Calculated properties

Calculations on B2 RuAl [Pm-3m] with DFT-PBEsol yield an average volume per atom of 13.2 Å^3/atom. When RuAl (Pm-3m) is measured, the volume is 13.39 Å³/atom (diffraction).
With DFT-r2SCAN, we obtain for Ni2Lu3Ge3 [Cmcm] an average volume per atom of 17.8 Å^3/atom.